DFT results

At the HSE level, InTaSe4 (P2/c) shows a formation energy of -0.59 eV/atom.
According to HSE12+SOC, ZrPt2Se3Te3 (P3m1) has a density of states within about 0.2 eV of the Fermi level of 0.119 states/eV per atom.
At the MACE-MPA-0 (machine-learned potential) level, SrMgTaPt2 (I-4m2) shows a formation energy of -0.59 eV/atom.
At the GGA-PBEsol level, In5NP3As (Imm2) (under uniaxial strain of -3% in the [100] direction) shows a calculated band gap of 0.00 eV.
At the LDA level, BiSc3In2N6 (P3m1) shows a hole mass (harmonic mean over directions) of 0.554 m_e.
At the GGA-PBEsol level, Au2AgZn (P4/mmm) shows a bulk modulus of 143 GPa.
At the r²SCAN level, Cd2Zn5Te7 (R3m) shows a hole mass (harmonic mean over directions) of 0.309 m_e.
According to PET-OMAD-S (machine-learned potential), CsGaTe2 (C2) has a lowest optical phonon at the zone centre (negative if imaginary) of 17.37 cm⁻¹.
According to HSEsol, SnGeSi (P-3m1) (+1.5% (0001) biaxial strain) has a calculated band gap of 0.00 eV.
At the HISS level, Al3NPSb (P3m1) shows a calculated band gap of 0.00 eV.
At the GGA-PBEsol level, 2H-ZnSe (-1.5% (10-10) biaxial strain) shows a volume of 22.0 Å³/atom. In the lab, unstrained ZnSe (P63mc) shows a volume of 22.39 Å³/atom (diffraction).
At the GGA-PBEsol level, HfSi (P63/mmc) shows a density of states within about 0.2 eV of the Fermi level of 0.164 states/eV per atom, a Drude plasma energy (mean over directions) of 2.151 eV, a Drude plasma energy (in the basal plane) of 1.652 eV, a Drude plasma energy (along c) of 2.903 eV, a resistivity times mean free path, ρλ (mean over directions) of 57.91 10⁻¹⁶ Ω m² and a resistivity times mean free path, ρλ (in the basal plane) of 86.08 10⁻¹⁶ Ω m².